Computed values

[HSE06+D3(BJ)] N [P-1, No. 2]: electron band mass = 1.24 m0
[PBEsol] Zn2Cr4CAs [P-3m1, No. 164]: K0 = 175 GPa
[PBEsol] Ti2FeSi2 [P4/mbm, No. 127], +0.5% biaxial strain parallel to (100): density of states within about 0.2 eV of the Fermi energy = 0.615 states/eV per atom, spin polarisation in the vicinity of the Fermi level = -11.65 %, max. atomic spin moment ms = 0.894 μB, E(ε) − E(0) = 0.464 meV atom⁻¹, average in-plane stress (tensile positive) = 1.452 GPa
[HSEsol] TiCa2Se4 [Cmmm, No. 65]: calculated lowest direct bandgap = 1.149 eV, median photon energy of the optical transitions = 4.337 eV
[HSE06] CuCoRh4Ru2 [C222, No. 21] (remark: doubtful): volume = 13 Å³/atom
[PBEsol] Rh2Y5O12 [C2/m, No. 12], P = 16 GPa (remark: doubtful: the smearing may have much effect on the result): max. atomic spin moment ms = 0.486 μB
[vdW-DF-cx] SnCd2GeAs4 [Ama2, No. 40] (remark: doubtful: it includes the strain energy of another functional's geometry): formation energy from the elements = 0.0 eV atom⁻¹
[LDA] C5H2BrI2N [P21/c]: formation energy from the elements = 0.0 eV atom⁻¹
[PBEsol] Ca2OPo [P4/nmm, No. 129]: static relative permittivity = 15
[rVV10] GeH2Br2 [C2/m, No. 12]: electron band mass = 0.40 m0
[TASK] Ba2SbAsO6 [Cm, No. 8]: median photon energy of the optical transitions = 8.285 eV
[PBEsol] Ba2SiO4 [P21/m], -3.6% biaxial strain in the (100) plane, other dimensions held: average in-plane stress (tensile positive) = -5.660 GPa
[PET-OMat-S (machine-learned potential)] UFeSn [P-62m]: K0 = 120 GPa
[AM05] Li2CN2 [I4/mmm, No. 139]: electron band mass = 0.76 m0
[r2SCAN] Be2HgZn2Te5 [I-4m2]: hole conductivity effective mass (directional harmonic mean) = 0.273 m0
[rVV10] C4H9Cl2F3O3PSSb [P21/c, No. 14]: electron band mass = 2.44 m0
[HSE06] Cu2YLaCa2Se6 [Pm, No. 6]: mean distance between the yttrium site and the 6 closest atoms = 2.869 Å
[HISS] Mg2Zn5S7 [R3m]: calculated lowest direct bandgap = 4.051 eV, hole conductivity effective mass (directional harmonic mean) = 0.603 m0
[PBEsol] In2Te [Cmcm, No. 63], P = 1 GPa: volume = 29 Å³/atom
[optB88-vdW] half-Heusler InLiGe [F-43m, No. 216]: Hill-averaged Poisson ratio = 0.199, isotropic aggregate VP = 4.054 km/s, polycrystalline transverse sound velocity = 2.485 km/s, Debye temperature (elastic) = 290.2 K
[HSE06] Zr3TiC2Sn2 [P3m1, No. 156], +1.2% strain applied along the [11-20] axis: volume = 17 Å³/atom
[vdW-DF3-opt1] SnHf4S7Se3 [P3m1, No. 156], +1.6% strain applied along the [11-20] axis: calculated lowest direct bandgap = 1.199 eV
[HSE06+D3(BJ)] HfTe2 [P63/mmc, No. 194]: density of states within about 0.2 eV of the Fermi energy = 0.142 states/eV per atom
[r2SCAN] V2MgO6 [C2/m, No. 12] (remark: doubtful: this method may have relaxed the cell to another structure than the given one): volume = 13 Å³/atom [observed: volume = 11.28 Å³/atom (diffraction)]
[r2SCAN] Pd3Fe [Pmmn, No. 59], ↑↑↓↓ spin order: net spin moment = 0.0 μ_B/atom [observed: Pd3Fe (Cu3Au type, Pm-3m): saturation moment per atom = 1 μB (approximate value)]
[r2SCAN] Ba2Sc2O5 [P21/c]: calculated lowest direct bandgap = 3.837 eV
[PBEsol] Au3Na2KAsP [Cm, No. 8], ordered, space group Cm: volume = 23 Å³/atom
[HSE06+BSE] HfZr3S6Se2 [P3m1]: median photon energy of the optical transitions = 3.619 eV
[HSE06] WZrCaO6 [P312, No. 149]: calculated band gap Eg = 5.0 eV
[HSE03+SOC] SrAuAs [P-6m2], -1.2% biaxial strain in the (0001) plane: calculated band gap Eg = 0.0 eV
[r2SCAN] Hg2AuAg3O8 [P-1, No. 2], +2% strain applied along the [100] axis (remark: doubtful): hole conductivity effective mass (directional harmonic mean) = 3.914 m0
[r2SCAN+D3(BJ)] TiSeS4 [P2/m, No. 10], -2.4% biaxial strain parallel to (100): absorption edge at α = 10 μm⁻¹ = 1.145 eV, spectral reflectance at 589 nm = 34.35 %, optical constant n at 589 nm = 3.000, extinction coefficient k at 589 nm = 1.510, optical constant n at 193 nm = 0.885, extinction coefficient k at 193 nm = 2.178